CsIrS₂ (R3m) was studied in evGW0@PBEsol, where its calculated lowest direct bandgap equals 2.170 eV. NbSbP2O10 (P4mm) was studied in DFT-LDA, where its calculated lowest direct bandgap equals 1.476 eV. Within sX-LDA, thallium(I) hexafluoroantimonate (TlSbF$_{6}$) (C2/m) ((001) in-plane biaxial strain of -1%) is found to have a calculated lowest direct bandgap of 5.032 eV. Within HSE, Ag2CdSnSe4 (I-42m) (+4.5% biaxial strain in the (110) plane, other dimensions held) is found to have a calculated lowest direct bandgap of 0.642 eV, an energy difference ΔE with respect to the unstrained lattice of 33.77 meV per atom and an average in-plane normal stress (+ tensile, − compressive) of 3.863 GPa. Cs$_{2}$HgClBr$_{3}$ (Immm) ((100) in-plane biaxial strain of +0.5%) was studied in DFT-LDA, where its calculated lowest direct bandgap equals 2.046 eV. Within SCAN0, SnGe$_{3}$O$_{6}$ (R3) (under 1.5 GPa pressure) is found to have a calculated lowest direct bandgap of 5.307 eV. In the lab, KTaO3 (Pm-3m) shows a smallest direct gap of 4.15 eV (295 K, spectroscopic ellipsometry). perovskite potassium tantalum oxide was studied in HSE, where its calculated lowest direct bandgap equals 4.168 eV. Within HSE, PdTl2Br6 (Fm-3m) is found to have a calculated lowest direct bandgap of 1.483 eV, a Voigt–Reuss–Hill shear modulus of 6.17 GPa, a Young's modulus (Voigt–Reuss–Hill average) of 16.12 GPa, a c$_{11}$ of 20.35 GPa, a c$_{12}$ of 10.54 GPa and a c$_{44}$ of 7.20 GPa. Within WC, Ba$_{2}$LaNbO$_{6}$ (R$\bar{3}$) is found to have a calculated lowest direct bandgap of 3.187 eV. Within r2SCAN0, CdHgSTe (Pmm2) is found to have a calculated lowest direct bandgap of 1.464 eV. Mg$_{5}$CdO$_{6}$ (P4/mmm) was studied in HSE, where its calculated lowest direct bandgap equals 4.587 eV. As measured, unstrained GeO2 (rutile, P42/mnm) has a band gap of 4.68 eV. Within HSE12s, rutile germanium oxide (shear strain of +3% between the [001] and [110] directions) is found to have a calculated lowest direct bandgap of 4.652 eV, an energy difference ΔE with respect to the unstrained lattice of 4.353 meV per atom and a σ$_{shear}$ of 5.120 GPa. Si7C (I-42m) was studied in DFT-LDA, where its calculated lowest direct bandgap equals 0.297 eV. InGa3AlAs5 (Imm2) was studied in TPSSh, where its calculated lowest direct bandgap equals 1.099 eV. Within HSE, Be$_{2}$CuGaTe$_{4}$ (I$\bar{4}$2m) is found to have a calculated lowest direct bandgap of 2.310 eV and a harmonic average of the effective mass of holes over crystal directions of 0.260 m₀. Within DD-RSH-CAM, Cd4MgSe5 (I-4m2) is found to have a calculated lowest direct bandgap of 2.273 eV. MgPb$_{3}$SnS$_{5}$ (R3m) (uniaxial strain ∥ [0001]: -1.2%) was studied in PBE0-1/3, where its calculated lowest direct bandgap equals 1.591 eV, its energy difference ΔE with respect to the unstrained lattice equals 0.759 meV per atom and its uniaxial tensile stress (negative in compression) equals -0.830 GPa. Within optPBE-vdW, Ge$_{2}$SeTe (Pmm2) is found to have a calculated lowest direct bandgap of 0.280 eV. Within HSE, RbAu$_{3}$Te$_{2}$ (P$\bar{3}$m1) is found to have a calculated lowest direct bandgap of 2.714 eV, a harmonic average of the effective mass of holes over crystal directions of 0.550 m₀, a Voigt–Reuss–Hill shear modulus of 3.51 GPa, a Young's modulus (Voigt–Reuss–Hill average) of 9.25 GPa, a c$_{11}$ of 13.53 GPa and a c$_{12}$ of 6.45 GPa. Within r²SCAN, Li$_{2}$HgGeS$_{2}$Te$_{2}$ (Fmm2) is found to have a calculated lowest direct bandgap of 0.564 eV. Within HSE, half-Heusler TaIrGe is found to have a calculated lowest direct bandgap of 2.504 eV, a harmonic average of the effective mass of holes over crystal directions of 0.610 m₀, a Voigt–Reuss–Hill shear modulus of 92.98 GPa, a Young's modulus (Voigt–Reuss–Hill average) of 244.6 GPa, a c$_{11}$ of 312.1 GPa and a c$_{12}$ of 174.8 GPa. ZnAsSe$_{2}$S (P$\bar{1}$) was studied in HSE06+D3(BJ), where its calculated lowest direct bandgap equals 2.134 eV, its harmonic average of the effective mass of holes over crystal directions equals 0.700 m₀, its Voigt–Reuss–Hill shear modulus equals 21.76 GPa, its Young's modulus (Voigt–Reuss–Hill average) equals 54.72 GPa and its Poisson's ratio (Voigt–Reuss–Hill average) equals 0.257. Within HSE, LiScTe$_{2}$ (P$\bar{3}$m1) is found to have a calculated lowest direct bandgap of 2.100 eV and a harmonic average of the effective mass of holes over crystal directions of 0.286 m₀. Within M08-SO, Sr$_{2}$Bi$_{2}$O$_{7}$ (Imma) (+1% biaxial strain parallel to (010), zero out-of-plane strain) is found to have a calculated lowest direct bandgap of 4.127 eV.